When Ti13W2O32 (C2) is calculated with r2SCAN+rVV10, the computed E_gap is 2.32 eV.
When La8S3SiTe4 (R-3m) is calculated with r2SCAN+rVV10, the computed E_gap is 0.00 eV.
We ran HSE06 on MnP2Zn2 (P-3m1) and found that its computed E_gap is 0.73 eV.
When Ba24Ca24Mg23Si3P46 (Cm) (no spin) is calculated with LAK, the computed E_gap is 0.43 eV.
When AlGaO3 (Pna21) is calculated with HSE06, the computed E_gap is 5.45 eV. As measured, AlGaO3 (alloy, R-3c) has a band gap of 6.45 eV (film, XPS energy-loss onset).
When O6Tl2W (P2/c) is calculated with HSE06, the computed E_gap is 2.40 eV.
We ran HSE06 on FeAsO4 (P3121) and found that its computed E_gap is 4.51 eV.
We ran HSE06 on I2SnSr3 (C2/m) and found that its computed E_gap is 0.73 eV.
We ran r²SCAN on NbCuAg (P4/nmm) and found that its computed E_gap is 0.00 eV.
When Ge4InKSSe9 (C2) is calculated with HSE06, the computed E_gap is 2.71 eV.
When CoMoSi4Tc2Th2 (Ibam) is calculated with r²SCAN, the computed E_gap is 0.00 eV.
When Co3Cs8FeN14ReW3 (P1) is calculated with HSE06, the computed E_gap is 1.33 eV.
When Al5LiTe8 (C2) is calculated with HSE06, the computed E_gap is 1.88 eV.
When thallium tungstate (P-1) is calculated with r2SCAN+U, the computed E_gap is 2.73 eV.
We ran r²SCAN on Cu3IrMg2 (R-3m) and found that its computed E_gap is 0.00 eV.
When BrCl5Mg2Rb2 (P4/mmm) is calculated with HSE06, the computed E_gap is 4.67 eV.
When Al6N5O2Rb (P-4m2) is calculated with HSE06, the computed E_gap is 4.84 eV.
We ran r²SCAN on Fe5Sn2B (I4/mcm) and found that its computed E_gap is 0.00 eV.
When LuNb3O6 (P63/mcm) is calculated with r²SCAN, the computed E_gap is 1.49 eV.
We ran HSE06 on delafossite silver aluminate (R-3m) and found that its computed E_gap is 2.80 eV. As measured, it has a band gap of 3.2 eV (3-layer polytype, powder, diffuse reflectance).
We ran HSE06 on AlGd3O6 (Cmc21) and found that its computed E_gap is 5.81 eV.
We ran HSE06 on O28RuS4Te7 (P1) and found that its computed E_gap is 2.26 eV.
When AlGa7Li5NaSb2Te12 (P1) is calculated with HSE06, the computed E_gap is 2.05 eV.
When In14MgO24Tc (P-1) is calculated with HSEsol, the computed E_gap is 2.20 eV.
We ran GW (G0W0@r2SCAN) on Sc2Te3 (C2/c) and found that its computed E_gap is 0.99 eV.
When Sr24RhSi7O8 (Pm) is calculated with r2SCAN+rVV10, the computed E_gap is 0.00 eV.
We ran r²SCAN on AgMoO8TeV (P-1) and found that its computed E_gap is 2.36 eV.
When Al8Re9Si10 (Pmm2) is calculated with r²SCAN, the computed E_gap is 0.00 eV.
When germanium diselenide (P42/nmc) is calculated with HSE06, the computed E_gap is 1.09 eV. Measurements on GeSe2 (amorphous) find an optical gap of 2.24 eV (298 K, approximate).
We ran r²SCAN on Tl2TiO5 (Pnma) and found that its computed E_gap is 0.97 eV.
When S23Zn24 (Cm) is calculated with HSE06, the computed E_gap is 3.12 eV.
We ran HSE06 on Al9O14 (C2/m) and found that its computed E_gap is 0.00 eV.